Simulation summary

Within HSE12s, hexagonal LiO [P63/mmc] (started as P63/mmc) is found to have a calculated band gap of 4.9 eV. In experiments on it, the optical gap is 3.0 eV (powder, 295 K, UV/Vis diffuse reflectance).
Y4BSeS2 [Imma] (Imma order with 46% unlike pairs) was studied in HSE06, where its calculated band gap equals 0.0 eV.
Within HSE12s, EuCu₂Al [R3̄m, no. 166] is found to have a calculated band gap of 0.0 eV.
Mg2TiSiN4 [Pmn21] was studied in TASK, where its calculated band gap equals 3.7 eV.
Within Hartree-Fock, CsK₂AsO₄ [I4̄2m, no. 121] (uniaxial strain ∥ [110]: +1%) is found to have a calculated band gap of 13.3 eV.
Within HSE06, CrZn₃ [I4/mmm, no. 139] (ferromagnetic (110) sheets with alternating magnetization) is found to have a calculated band gap of 0.0 eV.
Within HSE06, SrP₆ [Fddd, no. 70] (at p = 2 GPa) is found to have a calculated band gap of 0.0 eV.
Within HISS, Y₂Mn₂Ga₂B [C2/m, no. 12] (biaxial ε∥ = +1%, (100) plane) (remark: doubtful: it relaxed to a cell whose proportions differ from the given one's by over 8%) is found to have a calculated band gap of 0.0 eV.